DFT results

DFT (PBEsol) run on cubic BiTh in Pm-3m finished: N(E) within ~0.2 eV of EF = 1.044 states/eV per atom, Fermi velocity averaged over the Fermi surface = 3.930 10⁵ m/s, Voigt–Reuss–Hill shear modulus = 28.21 GPa, modulus of elasticity (Hill average) = 75.96 GPa, elastic constant C11 = 107.9 GPa, elastic constant C12 = 69.70 GPa
DFT (PBE) run on Zn3InGaO6 in R3m (remark: doubtful: the differences between the cells may be largely numerical noise or rounding) finished: effective mass of electrons = 0.17 m_0; vs lab value: Zn3InGaO6 (R-3m): electron mass = 0.2 m_e (Seebeck coefficient against carrier density)
DFT (PBE) run on Hf3Se4Te4Zr, 2D sheet, -3% equibiaxial in-plane strain (remark: doubtful) finished: electron work function = 4.9 eV
Stillinger-Weber (force field) run on wurtzite CdS in P63mc, +2.25% shear strain between [0001] and [1-100] (remark: without LO-TO splitting) finished: highest phonon wavenumber at q = 0 (without LO–TO splitting) = 385 1/cm; vs lab value: CdS (F-43m): highest zone-centre phonon = 246 cm⁻¹ (film, 4.1 nm, 100 K, in situ resonant Raman)
PBE+U run on monoclinic Ba2F10Mg2Mn in C2/m finished: calculated k-mesh bandgap (can be wider than the actual bandgap, values under 0.1 eV given as 0) = 4.77 eV
DFT (PBEsol) run on orthorhombic NbO4V in Cmmm, with the lattice vectors of TaNbO4 finished: N(E) within ~0.2 eV of EF = 0.531 states/eV per atom, electron spin polarization in an energy window around EF = 76.28 %
PW91 run on tetragonal NaO2STa in P4/mmm (remark: doubtful) finished: hole effective mass mh* harmonically averaged over directions = 0.445 m_0
r2SCAN meta-GGA run on orthorhombic ordered Ti0.5Hf0.5Ge in Cmmm, pressure: 5 GPa finished: unit cell dimension a = 3.778 angstrom, b-axis length = 4.762 angstrom, unit cell dimension c = 7.421 angstrom, mass density = 9.244 g/cc, mean nearest-neighbour (NN) spacing = 2.619 angstrom, ⟨dNN⟩ (Hf site, 12-fold coordination) = 2.939 angstrom
PET-MAD-S 1.6 (machine-learned potential) run on NbMoCSi in R3m, -2.4% biaxial strain in the (11-20) plane finished: average volume per atom = 13 Å^3/atom
PET-OMat-S (machine-learned potential) run on CsRbFe4As4 in Cmmm, -2.4% biaxial strain in the (100) plane finished: elastic strain energy = 6.382 meV/atom, direction-averaged in-plane stress σip (positive for tension) = -2.101 GPa
DFT (PBE) run on hexagonal NbNi in P-6m2 (remark: doubtful: it includes the strain energy of another functional's geometry) finished: E_form = 0.1 eV/atom; vs lab value: NbNi (phase not stated): formation enthalpy = -0.234 eV/atom
DFT (PBEsol) run on Pd3Ir in C2/c finished: average volume per atom = 14 Å^3/atom
optB88-vdW run on CsCl-type thallous bromide in Pm-3m finished: calculated direct band gap = 2.009 eV; vs lab value: smallest direct gap = 3.05 eV (optical)
DFT (PBE) run on SnGeSb4Te8 in C2/m, -2.4% biaxial strain in the (100) plane, other dimensions held (remark: doubtful) finished: elastic strain energy = 11.76 meV/atom
PBE+U run on CaNi2Cr2O8 in P1 finished: unit cell dimension a = 4.993 angstrom, b-axis length = 5.032 angstrom, unit cell dimension c = 7.490 angstrom
HSE06 hybrid DFT run on hexagonal Al2GaN3 in P63mc finished: calculated direct band gap = 4.341 eV; vs lab value: Al2GaN3 (alloy, P63mc): band gap = 4.87 eV (film, optical transmittance and reflectance)
GFN1-xTB (tight binding) run on HfZr3Se8 in P-3m1, +0.5% biaxial strain in the (0001) plane (remark: doubtful: it relaxed to a cell whose proportions differ from the given one's by over 8%) finished: average volume per atom = 25 Å^3/atom
PET-OMat-S+D3(BJ) (machine-learned potential) run on orthorhombic B5N6Sb in Amm2 (remark: without LO-TO splitting) finished: highest phonon wavenumber at q = 0 (without LO–TO splitting) = 1570 1/cm
DFT (PBEsol) run on RhSn in P63/mmc, on the lattice of PtSn finished: DOS(EF) = 0.504 states/eV per atom, Fermi velocity averaged over the Fermi surface = 6.169 10⁵ m/s
DFT (PBE) run on niobium(IV) oxide (NbO2), 2D sheet, +1% equibiaxial in-plane strain finished: mean nearest-neighbour (NN) spacing = 2.093 angstrom, thickness excluding van der Waals radii = 2.342 angstrom, shortest Nb–neighbor distance in the first coordination shell = 2.093 angstrom, longest Nb–neighbour distance in the first coordination sphere = 2.093 angstrom
r2SCAN meta-GGA run on lepidocrocite (FeHO2) in Cmcm, pressure: 2.5 GPa (remark: not the ground state) finished: calculated band-gap energy = 0.6 eV
MACE-MPA-0+D3(BJ) (machine-learned potential) run on rhombohedral ordered CdSe0.5Te0.5 in R3m finished: E_form = -0.5 eV/atom
DFT (PBE) run on TaNbC2 in P-6m2 finished: average volume per atom = 13 Å^3/atom
MACE-MPA-0 (machine-learned potential) run on orthorhombic Mn4O5 in Cmcm (remark: not the ground state; without LO-TO splitting) finished: highest phonon wavenumber at q = 0 (without LO–TO splitting) = 449 1/cm